First-principles data

In experiments on In0.5Ga0.5N (alloy, wurtzite, P63mc), the band gap is 1.75 eV (film, 295 K, optical absorption). When InGaN₂ (space group R3m) is calculated with GGA-PBE, the calculated band-gap energy is 0.3 eV. We ran GGA-PBE on TaNb₂VO₁₀ (space group Pm) and found that its hole effective mass (harmonic mean over directions) is 2.435 m_0. We ran EAM (force field) on PtNi₅Al₂ (space group R3̄m) and found that its lowest Γ-point phonon frequency excluding acoustic modes (imaginary reported as negative) is 81.23 cm⁻¹. When Co₂Cu₃Al₂ (space group R3m) (-0.5% biaxial strain parallel to (0001)) is calculated with GGA-PBEsol, the lattice parameter a is 2.596 Å, the unit cell dimension c is 42.80 Å, the ρ_calc is 7.226 g cm⁻³, the average nearest-neighbour interatomic distance is 2.505 Å, the shortest Co–neighbor distance in the first coordination shell is 2.426 Å and the maximum first-shell Co–neighbour separation r_max is 2.596 Å.